In the lab, SrSe (Fm-3m) shows a band gap of 3.81 eV (single crystal, optical spectra). Calculations on rock-salt SrSe [Fm-3m] with DFT (LDA) yield a computed bandgap of 1.88 eV.
With HISS, we obtain for Si3C [P3m1] (at 5 GPa) a computed bandgap of 0.00 eV.
Calculations on V4W [P-1, No. 2] with r2SCAN+SOC yield a computed bandgap of 0.00 eV.
Calculations on Sc4ZrCu [P4/mmm] with DFT-PBEsol yield a computed bandgap of 0.00 eV.
Calculations on AgIn3Au2 [R3m, No. 160] with TPSS yield a computed bandgap of 0.00 eV.
With DFT-HSE06, we obtain for MgHgZn2Se4 [R3m] (on the lattice of MgHgZn2S4) a computed bandgap of 1.69 eV.
Calculations on KRbCl2 [R-3m, No. 166] with DFT-HSE06 yield a computed bandgap of 6.29 eV.
Experimentally, Pd4Se (P-421c) has a band gap of 0 eV (a metal, no gap). With OFR2, we obtain for Pd4Se [P-421c, No. 114] a computed bandgap of 0.00 eV.
Experimentally, BAs (F-43m) has a band gap of 1.81 eV (cubic). Calculations on cubic BAs [F-43m] with DFT-HSE06 yield a computed bandgap of 1.92 eV.
In experiments on BP (zinc blende, F-43m), the band gap is 2.0 eV. With DFT-PBEsol, we obtain for wurtzite BP a computed bandgap of 0.83 eV.
Calculations on SnSrAu2Cl6 [R-3, No. 148] with DFT-HSE06 yield a computed bandgap of 3.40 eV.
Calculations on ZrGeO4 [I41/amd, No. 141] with B3LYP yield a computed bandgap of 6.53 eV.